Simulation summary

compound, symmetry, case, measured, theory, remark, result
Zn2HfSnO6, R3, -, -, DFT (PBE), -, calculated band gap 2.51 eV
ScGe2SbTe5, P3m1, (0001) in-plane biaxial strain of +3%, -, rev-vdW-DF2, -, lattice constant a 4.340 Å; lattice constant c 16.65 Å; density 5.810 g/cm³; mean distance to the nearest neighbour 2.963 Å; shortest distance from Te to its first shell of neighbours 2.914 Å; longest distance from Te to its first shell of neighbours 3.277 Å
Pb4SSe2Te, Pm, -, -, r2SCAN+rVV10, -, formation energy -0.61 eV/atom
Hf3ZrN4, Cmmm, at p = 1.5 GPa, -, DFT (PBE), -, calculated band gap 0.00 eV
Y3CoGa10, Pmmm, -, -, DFT (PBE), -, lattice constant a 4.116 Å; lattice constant b 4.220 Å; lattice constant c 15.46 Å
PbSiPAs, R3m, -, -, rev-vdW-DF2, -, mean Fermi velocity 10.05 10⁵ m/s
GeSi3, Imm2, (010) in-plane biaxial strain of +1%, -, SevenNet-0 (machine-learned potential), -, lowest optical phonon at the zone centre (negative if imaginary) 93.61 cm⁻¹
Mg5Cd2O7, I4/mmm, -1.5% biaxial strain in the (001) plane, -, DFT (PBE), -, strain normal to the (001) plane 1.408 %
TiSnS4, Imma, +1% uniaxial strain along [001], -, DFT (PBE), -, volume 22.6 Å³/atom
Sr2ZrTiO6, Amm2, -, -, DFT (PBE), -, lowest optical phonon at the zone centre (negative if imaginary) -256.8 cm⁻¹; mean electronic relative permittivity 5.246; long-wavelength refractive index (mean over directions) 2.290
In4SeS3, Pm, -, -, PET-MAD-S 1.6 (machine-learned potential), doubtful: it relaxed to a cell whose proportions differ from the given one's by over 8%; without LO-TO splitting, highest zone-center phonon 327 cm-1
C14 ScFe2, -, (0001) in-plane biaxial strain of +1%, unstrained ScFe2 (Fd-3m): volume 14.53 Å³/atom (diffraction), DFT (PBEsol), -, volume 13.6 Å³/atom
MnCoF4, Cmmm, +0.8% uniaxial strain parallel to [100], -, MACE-MPA-0 (machine-learned potential), -, volume 13.4 Å³/atom
Fe2PtNi, P3m1, -, -, SCAN, -, magnetic moment 1.73 μB/atom
Ag5CuSb2, Pm, -, -, PBE+D3(BJ), -, volume 18.3 Å³/atom
PbSi5, P3m1, -, -, PET-OMat-S (machine-learned potential), without LO-TO splitting, highest zone-center phonon 468 cm-1